Calculated properties

zinc bismuth oxide ZnBi2O6 (space group C2) by SOGGA → density of states within about 0.2 eV of the Fermi level 0.197 states/eV per atom
lanthanum yttrium antimonide La5Y3Sb8 (space group R-3m) by DFT-LDA (remark: doubtful: it includes the strain energy of another functional's geometry) → formation energy -1.21 eV/atom
CoCu intermetallic (space group R-3m) by PET-OMat-S (machine-learned potential) → volume 11.3 Å³/atom
Cr3W3C2N4 (space group P3m1) by HSE12s → largest spin moment on one atom 2.702 μB
scandium titanium germanide Sc2TiGe (space group Cmcm), in the unit cell of TiNb2Ge by r²SCAN → density of states within about 0.2 eV of the Fermi level 0.540 states/eV per atom, spin polarisation near the Fermi level 15.73 %, shear modulus (Hill average) 67.65 GPa, Young's modulus (Hill average) 175.4 GPa, largest spin moment on one atom 1.727 μB, Poisson's ratio (Hill average) 0.297
Fe5Ni6Sn (space group C2/m) by GGA-PBEsol (remark: without LO-TO splitting) → highest zone-center phonon 322 cm-1
scandium chromium aluminum oxide ScCr2AlO6 (space group R3), uniaxially strained by +1.6% along [0001], zero transverse strain by CHGNet 0.3.0 (machine-learned potential) → energy relative to the unstrained cell 1.810 meV/atom, uniaxial stress, positive in tension 3.487 GPa
magnesium tin oxide MgSn2O3 (space group C2/m), (001)-plane biaxial strain: -3% by rev-vdW-DF2 → electron effective mass 0.59 m_e
Ti3Re8Al (space group P3m1), +1.5% biaxial strain in the (0001) plane by SOGGA (remark: doubtful: the average over energy may be far from the value at the Fermi level itself, and can even change the other way) → density of states within about 0.4 eV of the Fermi level 0.833 states/eV per atom
Al5GaP4As2 (space group Cm) by GGA-PBEsol (remark: doubtful) → electron effective mass 0.23 m_e
Pd3FePt4 (space group P4/mmm), on the lattice of Mn3FePt4 by PBEsol+SOC → computed band gap 0.00 eV
Zr6C2N (space group P-31m) by GGA-PBEsol → formation energy -0.88 eV/atom
Hf4C3N (space group Cmmm) by MACE-MPA-0 (machine-learned potential) → shear modulus (Hill average) 206.9 GPa, Young's modulus (Hill average) 502.9 GPa, Poisson's ratio (Hill average) 0.215, longitudinal speed of sound in a polycrystal 6.638 km/s, transverse speed of sound in a polycrystal 3.999 km/s, elastic Debye temperature 571.0 K
La4PTe2S (space group P2/m) by HSE (remark: without LO-TO splitting) → highest zone-center phonon 275 cm-1
MoH3F3 (space group R3m), at 8 gigapascals by HSE06+D3 → computed smallest direct gap 4.786 eV, hole mass (harmonic mean over directions) 1.527 m_e
lithium tantalum oxide Li3TaO4 (space group Pmn21) by r²SCAN → volume 11.1 Å³/atom [expt.: Li3TaO4 (C2/c): volume 9.43 Å³/atom (293 K, diffraction)]